Computed values

Compound; Space group; Case; Method; Result; experiment
anglesite (PbSO4); Pnma; -; r²SCAN; "field gradient Vzz (Pb) -9.59 ×10²¹ V/m²; field gradient's asymmetry (Pb) 0.82; field gradient Vzz (S) -0.72 ×10²¹ V/m²; field gradient's asymmetry (S) 0.42; quadrupole coupling size (S) 1.21 MHz; highest NQR line (S) 0.621 MHz"; -
Sc5Si2As; I4/mcm; -; r²SCAN; "log moment slope with log volume 0.85; hydrostatic bulk modulus 87.7 GPa"; -
BaCu₂S₂; I4₁/amd; -; r²SCAN; "nearest neighbours (Cu–S) 2.14 Å; nearest neighbours (Ba–S) 3.16 Å"; -
ScIr₄Ga₃; P4/mmm; -; r²SCAN; "reflectance (450 nm) 49 %; reflectance (550 nm) 47 %; reflectance (633 nm) 47 %; reflectance (650 nm) 46 %"; -
B2 ErAu; -; 197Au Mössbauer spectrum; r²SCAN; quadrupole splitting (Au) 0.00 mm/s; -
Bi2MoO6; Cmce; -; HSE06; theoretical band gap 1.0 eV; Bi2MoO6 (orthorhombic Aurivillius (gamma), Pca21): band gap = 2.48 eV (powder, UV-vis diffuse reflectance)
AgMg₂InTe₄; I4̄2m; -; r2SCAN+rVV10; "energy above hull 9 meV/atom; cohesive energy 3.10 eV/atom; density 4.86 g/cm³; formation energy with spin-orbit coupling -0.660 eV/atom"; -
C18H12Lu2O14; P-1; -; r2SCAN + spin-orbit coupling; "valence spin splitting 0.00 meV; valence spin splitting coefficient α 0.00 eV Å; conduction spin splitting 0.00 meV; conduction spin splitting coefficient α 0.00 eV Å"; -
MgMn₃Te₄; P4̄m2; -; HSE06; "theoretical least direct gap 2.97 eV; theoretical band gap with spin-orbit coupling 2.82 eV"; -
La3Mg7In2; R-3m; -; r²SCAN; resistivity times mean free path along worst axis 21.0 ×10⁻¹⁶ Ω m²; -
Pd2AuSn2; P3m1; -; r²SCAN; "shear modulus 17.4 GPa; Young's modulus 49.6 GPa; Poisson ratio 0.43; density 11 g/cm³; hydrostatic bulk modulus 114 GPa; universal anisotropy index 2.3"; -
CaPtP₂; P2/m; -; r²SCAN; "interband ε2 (0.5 eV) 4.8; interband ε2 (0.75 eV) 3.7; interband ε2 (1 eV) 3.6; interband ε2 (1.25 eV) 5.6; interband ε2 (1.5 eV) 13; interband ε2 (2 eV) 13"; -